DFT results

Within GGA-PBEsol, In<sub>3</sub>PSb<sub>2</sub> (space group No. 44) is found to have a Debye temperature derived from elastic moduli of 220.8 K. Within r2SCAN+D3(BJ), a neutral vacant Mg site in ringwoodite (Mg<sub>2</sub>SiO<sub>4</sub>) (56-atom supercell) is found to have a total spin magnetic moment of the cell of 2 μ_B and a maximum site-projected spin moment of 0.199 μ_B. Si substituting for Ge in MnP-type PdGe (space group Pnma) (25% Si) was studied in GGA-PBE, where its DOS near E<sub>F</sub> (about ±0.4 eV) equals 0.289 states/eV per atom. Bi substituting for S (site 1 of 5) in Cd3Hg3S5Se (space group P3m1) (6.67% Bi) was studied in r2SCAN meta-GGA (remark: doubtful: the moment doesn't fit the electron count, so bands are partly filled on this k-mesh), where its total spin magnetic moment of the cell equals 0.654 μ_B and its maximum site-projected spin moment equals 0.157 μ_B. PtCuSn<sub>2</sub> (space group No. 164) was studied in DFT-LDA, where its volume per atom equals 18.8 A^3/atom. Pt substituting for Co in fluorite-type CoSi<sub>2</sub> (space group No. 225) (1/8 substitution) was studied in r2SCAN+rVV10, where its DOS near E<sub>F</sub> (about ±0.4 eV) equals 0.276 states/eV per atom. Within AM05, the (001) facet of TiO<sub>2</sub> (space group No. 62) (slab thickness = 4.5 Å) (remark: doubtful: it includes the strain energy of another functional's geometry) is found to have a surface energy σ of 0.87 J/m^2. Measurements on TiO2 (rutile, P42/mnm) find a mean surface energy of 2.2 J/m² (calorimetry). Y2Lu2S5O (space group C2) was studied in MACE-MPA-0 (machine-learned potential), where its Hill-averaged shear modulus G<sub>H</sub> equals 26.67 GPa, its Hill Young's modulus E<sub>H</sub> equals 71.54 GPa, its highest Gamma-point phonon wavenumber of the calculated cell equals 388.0 1/cm, its alloy formation enthalpy from the R32 parent compounds YLuO<sub>3</sub> and YLuS<sub>3</sub> equals 73.37 meV per atom, its VRH Poisson's ratio equals 0.341 and its longitudinal acoustic velocity (polycrystalline average) equals 4.616 km/s. Ag<sub>2</sub>Co<sub>2</sub>AlGaO<sub>6</sub> (space group No. 25) was studied in HSE06 hybrid DFT (remark: not the ground state), where its maximum site-projected spin moment equals 2.519 μ_B. Within r2SCAN meta-GGA, the (010) facet of IrMoO<sub>5</sub> (space group No. 38) (slab thickness = 5.9 Å) is found to have a DOS near E<sub>F</sub> (about ±0.2 eV) of 0.370 states/eV per atom. The (11-20) facet of In<sub>2</sub>Ga<sub>3</sub>As<sub>4</sub>Sb (space group No. 160) (slab thickness = 6.3 Å) was studied in GGA-PBEsol, where its ionization potential equals 4.91 eV. The (100) facet of ordered PtGe<sub>0.5</sub>Si<sub>0.5</sub> (space group No. 31) (slab thickness = 5.5 Å) was studied in GGA-PBEsol, where its work function equals 4.85 eV. The (11-20) surface of AlB2-type ZrB2 (space group P6/mmm) (9.4 Å film) was studied in GGA-PBE (remark: doubtful: it includes the strain energy of another functional's geometry), where its surface energy σ equals 3.44 J/m^2. Within PBE+D3(BJ), a sheet of CdTeMoO6 (space group P-421m) (1 layer) is found to have a cleavage energy E<sub>cl</sub> of 0.53 J/m^2. The (110) facet of zinc blende CdS (space group No. 216) (slab thickness = 8.4 Å) was studied in MACE-MPA-0 (machine-learned potential), where its surface energy σ equals 0.32 J/m^2. Within r2SCAN meta-GGA, neutral Y on the Pt site in YPtGa<sub>3</sub> (space group No. 119) (25-atom supercell) is found to have a mean outward NN displacement Δr around the defect of 0.195 angstrom and a max. displacement of host atoms of 0.200 angstrom. Within r2SCAN meta-GGA, Cl substituting for Se in antifluorite Li2Se (space group Fm-3m) (1 in 16) is found to have a cell parameter a of 5.985 angstrom, a ⟨d⟩ from the doped site to its 8 NNs of 2.733 angstrom and a relative change in mean atomic volume of -0.013 %. TiMn2 (space group P63/mmc) was studied in GGA-PBEsol, where its DOS near E<sub>F</sub> (about ±0.4 eV) equals 1.281 states/eV per atom. Within GGA-PBEsol, the (010) facet of LiBi<sub>2</sub> (space group No. 63) (slab thickness = 22.9 Å) is found to have a work function of 3.98 eV. The (010) facet of Na<sub>2</sub>Bi<sub>2</sub>S<sub>3</sub>Te (space group No. 8) (slab thickness = 4.2 Å) was studied in GGA-PBE, where its ionization potential equals 4.90 eV. Within LDA (VWN), romarchite (SnO) is found to have a computed band gap of 0.00 eV. Measurements on SnO (P4/nmm) find a band gap of 0.7 eV. A neutral Y vacancy in YMnCo (space group Imma) (36-atom cell) was studied in GGA-PBEsol, where its mean outward NN displacement Δr around the defect equals -0.040 angstrom and its max. displacement of host atoms equals 0.706 angstrom. The (100) facet of Y<sub>2</sub>BiO<sub>2</sub> (space group No. 139) (slab thickness = 5.8 Å) was studied in r2SCAN meta-GGA, where its work function equals 3.10 eV. Within SevenNet-0 (machine-learned potential), the (100) facet of LiLaSb<sub>2</sub> (space group No. 129) (slab thickness = 8.7 Å) is found to have a surface energy σ of 0.73 J/m^2.